How well do first-principles methods describe Hg (R-3m)?

Volume. In the lab it is 23.35 Å³/atom (diffraction). Calculations give 26.99 Å³/atom with r2SCAN.

Cohesive energy. In the lab it is 0.694 eV per atom (solid, at melting point), 68 kJ/mol, or 0.705 eV per atom (solid) and 65 kJ/mol, or 0.674 eV per atom (solid, 0 K). Calculations give 0.46 eV/atom with r2SCAN.

Band gap. Experiment gives 0 eV (solid, a metal, no gap). Calculations give 0.00 eV with r2SCAN and 0.00 eV with HSE06.

Density. In the lab it is 14.26 g/cm³ (rhombohedral) and 14.2 g/cm³ (solid, solid). Calculations give 12.34 g/cm³ with r2SCAN.